| Formula | Space group | System | measured | Method | Remark | Result |
|---|---|---|---|---|---|---|
| MoReSe4 | #187 | - | - | DFT (r2SCAN) | - | density of states within about 0.2 eV of the Fermi energy 0.550 states/eV per atom |
| CGeNb2 | #166 | fixed Nb2CSi cell | - | DFT (PBE) | - | density of states within about 0.2 eV of the Fermi energy 0.606 states/eV per atom; mean carrier speed at the Fermi energy 5.126 10⁵ m/s |
| Al3CuNiRu3 | #38 | +1% (001) biaxial strain, out-of-plane dimension fixed | - | DFT (r2SCAN) | - | density of states within about 0.2 eV of the Fermi energy 0.907 states/eV per atom |
| TiWZn6 | #123 | - | - | DFT (LDA) | - | density of states within about 0.2 eV of the Fermi energy 0.352 states/eV per atom |
| VMnAg5 | Cm | +2.25% shear strain between [010] and [001] | - | DFT (PBEsol) | not the ground state | density of states within about 0.2 eV of the Fermi energy 0.786 states/eV per atom; spin polarisation in the vicinity of the Fermi level 48.51 %; maximum local spin moment 3.914 μ_B; energy relative to the unstrained structure 1.879 meV/atom; shearing stress 1.666 GPa |
| O6Pb2RuSb | #123 | at p = 4 GPa | - | DFT (PBE) | - | density of states within about 0.2 eV of the Fermi energy 0.344 states/eV per atom |
| Re2SeTe3 | P3m1 | - | - | LDA (VWN) | - | density of states within about 0.2 eV of the Fermi energy 1.046 states/eV per atom |
| C2NbSi | #156 | +1% biaxial strain parallel to (0001) | - | LAK | - | density of states within about 0.2 eV of the Fermi energy 0.289 states/eV per atom |
| InNiPZn | #156 | - | - | DFT (PBE) | - | density of states within about 0.2 eV of the Fermi energy 0.403 states/eV per atom; mean carrier speed at the Fermi energy 7.026 10⁵ m/s |
| GeSiW | #8 | - | - | PW91 | - | density of states within about 0.2 eV of the Fermi energy 0.144 states/eV per atom |
| TaSe2 (tantalum(IV) selenide) | #166 | fixed TaS2 cell | TaSe2 (P63/mmc): plasma energy 0.746 eV (along c, from the spectral weight below 2,000 cm⁻¹, by infrared reflectivity, on a single crystal); unstrained TaSe2 (P63/mmc): plasma energy 0.746 eV (single crystal, along c, polarised reflectivity) | PBE+D3(BJ) | - | density of states within about 0.2 eV of the Fermi energy 0.484 states/eV per atom; mean carrier speed at the Fermi energy 6.020 10⁵ m/s; free-carrier plasma energy averaged over all directions 5.121 eV; intraband plasma energy for polarisation parallel to the basal plane 5.809 eV; intraband plasma frequency ωp (E ∥ c) 3.345 eV; direction-averaged ρλ 11.98 10⁻¹⁶ Ω m² |
| NbWAl6 | P4/mmm | - | - | DFT (r2SCAN) | - | density of states within about 0.2 eV of the Fermi energy 0.367 states/eV per atom |
| alpha-AuF6O2 | - | at p = 4.5 GPa | - | DFT (LDA) | doubtful: the average over energy may be far from the value at the Fermi level itself, and can even change the other way | density of states within about 0.2 eV of the Fermi energy 0.840 states/eV per atom |
| GeP4Si2Zn | #82 | - | - | DFT (PBEsol) | - | density of states within about 0.2 eV of the Fermi energy 0.253 states/eV per atom |
| As2Ga2Mg | #65 | fixed CdGa2As2 cell | - | DFT (PBEsol) | doubtful | density of states within about 0.2 eV of the Fermi energy 0.369 states/eV per atom |
| Te (tellurium) | #221 | under uniaxial strain of -2% in the [110] direction | - | DFT (LDA) | - | density of states within about 0.2 eV of the Fermi energy 0.591 states/eV per atom; mean carrier speed at the Fermi energy 15.16 10⁵ m/s |
| rutile molybdenum(IV) oxide | #136 | - | - | DFT (PBE) | - | density of states within about 0.2 eV of the Fermi energy 0.350 states/eV per atom |
| HfS4W | - | two-dimensional structure | - | PW91 | - | density of states within about 0.2 eV of the Fermi energy 0.533 states/eV per atom |
| Zr2Fe4SnC | P4/mmm | - | - | DFT (PBEsol) | doubtful: the average over energy may be far from the value at the Fermi level itself, and can even change the other way | density of states within about 0.2 eV of the Fermi energy 0.287 states/eV per atom |
| FeMnNi3Pt3 | #99 | - | - | WC | - | density of states within about 0.2 eV of the Fermi energy 0.720 states/eV per atom; spin polarisation in the vicinity of the Fermi level -34.46 %; maximum local spin moment 3.451 μ_B |
| NiRuTiW | #99 | - | - | DFT (PBE) | - | density of states within about 0.2 eV of the Fermi energy 0.940 states/eV per atom; mean carrier speed at the Fermi energy 2.733 10⁵ m/s; free-carrier plasma energy averaged over all directions 4.272 eV; intraband plasma energy for polarisation parallel to the basal plane 4.569 eV; intraband plasma frequency ωp (E ∥ c) 3.607 eV; direction-averaged ρλ 9.608 10⁻¹⁶ Ω m² |
| Ni3Ti | #221 | fixed FeNi3 cell | - | DFT (PBE) | doubtful | density of states within about 0.2 eV of the Fermi energy 0.214 states/eV per atom |
| N3NbTaZr | #44 | +2.4% (001) biaxial strain, out-of-plane dimension fixed | - | DFT (r2SCAN) | - | density of states within about 0.2 eV of the Fermi energy 0.348 states/eV per atom; energy relative to the unstrained structure 26.26 meV/atom; average in-plane stress (tensile positive) 15.16 GPa |
| Nb4C2PS | P-6m2 | -2.4% biaxial strain in the (0001) plane | - | SCAN | - | density of states within about 0.2 eV of the Fermi energy 0.391 states/eV per atom |